Calculated properties

formula  symmetry  system  observed  method  remark  average volume per atom [A^3/atom]
ZrPd8  I4/mmm  -  -  GFN1-xTB (tight binding)  -  16.6
Cd3Zr  Pm-3m  -  Cd3Zr (P4/mmm): volume = 20.99 Å³/atom (diffraction)  LAK  -  22.8
Cd3STe2  Imm2  -1% biaxial strain in the (001) plane  -  SevenNet-l3i5 (machine-learned potential)  -  32.5
CsCl-type cadmium oxide  -  at 6 GPa  CdO (Fm-3m) at ambient pressure: volume = 12.94 Å³/atom (diffraction)  LDA  -  11.1
TaCs2OBr5  I4mm  -  -  HSE06  -  36.3
1T-SnSe2  P-3m1  -0.75% biaxial strain in the (10-10) plane  unstrained SnSe2 (P-3m1): volume = 25.64 Å³/atom (diffraction)  r²SCAN+D3(BJ)  -  26.0
Ta3Hf3GeSi2  P-62m  -  -  r2SCAN  -  17.7
CaPdAl2Ge  I4mm  -  -  GAM  -  19.0
C6Cl2N2S4  P2_1/c  -  volume = 16.90 Å³/atom (293 K, diffraction)  rVV10  -  16.5
TaY6O12  R-3  -  -  PBEsol  -  13.3
GaZnU  P6_3/mmc  -  -  SevenNet-0 (machine-learned potential)  -  18.4
ZrSn3Se6Te2  P3m1  -  -  r²SCAN+rVV10  -  27.8
ordered BaMg0.5Cd0.5As2  I-4m2  -  -  r2SCAN  -  27.1
AuTi3  P4/mmm  -  AuTi3 (Pm-3m): volume = 17.83 Å³/atom (diffraction)  EAM (force field)  doubtful: it relaxed to a cell whose proportions differ from the given one's by over 8%  18.0
PbTe  P63mc  -  PbTe (Fm-3m): volume = 29.18 Å³/atom (diffraction)  LDA  -  33.8
Ni7Pd  P-6m2  -  -  r2SCAN  -  11.2